tetradymite (Bi2Te2S) (R-3m), Se substituting for Te, 1 in 14 by HSE06+D3(BJ) -> calculated maximum bandgap in the neighbourhood of the Fermi energy 0.550 eV, calculated HOMO-LUMO gap 0.550 eV [observed: undoped Bi2Te2S (R-3m): band gap = 0.22 eV (polycrystal, from the Seebeck coefficient against temperature)]
HfZrS2Se2 (P3m1) by HSE06+D3(BJ) -> calculated maximum bandgap in the neighbourhood of the Fermi energy 1.288 eV, calculated HOMO-LUMO gap 1.288 eV
anticotunnite Li2O, Cr-on-Li substitution (3-fold site), site fraction 1/32 by DFT-HSE06 -> calculated maximum bandgap in the neighbourhood of the Fermi energy 3.253 eV, calculated HOMO-LUMO gap 3.253 eV, net spin magnetization integrated over the cell 5 Bohr magnetons, largest single-site spin moment (m_max) 3.775 Bohr magnetons [observed: undoped Li2O (Fm-3m): band gap = 8.0 eV]
NaH3PNO3 (P63, hexagonal) by SG4 -> calculated maximum bandgap in the neighbourhood of the Fermi energy 5.408 eV, calculated HOMO-LUMO gap 5.408 eV
Al2In3Sc3N8 (P3m1, trigonal), Co-on-Al substitution (site 2 of 2), site fraction 1/4 by DFT-HSE06 (remark: doubtful) -> calculated maximum bandgap in the neighbourhood of the Fermi energy 2.405 eV
CsMnCl3 (Pm-3m) by DD-PBE0 -> calculated maximum bandgap in the neighbourhood of the Fermi energy 6.124 eV, calculated HOMO-LUMO gap 6.124 eV, largest single-site spin moment (m_max) 4.530 Bohr magnetons
Ga2Se3 (I41md, tetragonal), Cl-on-Se substitution (3-fold site), site fraction 1/24 by DFT-HSE06 -> calculated maximum bandgap in the neighbourhood of the Fermi energy 2.612 eV, calculated HOMO-LUMO gap 0.000 eV [observed: undoped Ga2Se3 (β, Cc): band gap = 1.98 eV (300 K, indirect, optical absorption)]
Hg6BeTe7 (R3, rhombohedral), neutral Te vacancy defect (site 3 of 3), supercell size: 28 atoms by DFT-HSE06 -> calculated maximum bandgap in the neighbourhood of the Fermi energy 1.118 eV, calculated HOMO-LUMO gap 1.118 eV